First-principles data

3R-InSe, free-standing 2D crystal, 3 layers by rev-vdW-DF2 -> electron affinity 4.99 eV [measured: InSe (layered, R3m): electron affinity 4.45 eV (few layers)]
TiWO5(100) surface [Pmn21], 9.4 Å film by DFT (PBEsol) -> electron affinity 5.53 eV
WMoSe2Te2 [Pm], free-standing 2D crystal, 3 layers by DFT (PBEsol) (remark: doubtful) -> electron affinity 3.94 eV
GaAlO3(0001) surface [R-3], 17.7 Å film by DFT (PBEsol) -> electron affinity 2.87 eV
Zr2SnPtS8 [C2/m], sheet, 1 layer by r2SCAN+D3(BJ) -> electron affinity 5.46 eV
wurtzite AlP(10-10) surface [P63mc], 16.8 Å film by HSE06 hybrid DFT (remark: doubtful: the step to a band edge, which was taken from another method's bands, may not hold here) -> electron affinity 3.59 eV
In2Al3P5(100) surface [Imm2], 6.0 Å film by RPBE+D3(BJ) -> electron affinity 4.82 eV
GaAl4P5(100) surface [Imm2], 3.9 Å film by DFT (PBE) -> electron affinity 3.72 eV
BN, (110) thin film, about 8 Å thick by DFT (PBEsol) -> electron affinity 4.27 eV
InGaS2 [R3m], free-standing 2D crystal, 1 layer by r2SCAN+rVV10 (remark: doubtful) -> electron affinity 4.43 eV
CdBeSeTe(11-20) surface [P3m1], 10.4 Å film by PBE+D3(BJ) -> electron affinity 3.72 eV
In4As3Sb [P3m1], (11-20) surface, 11.1 Å film by r2SCAN meta-GGA -> electron affinity 4.18 eV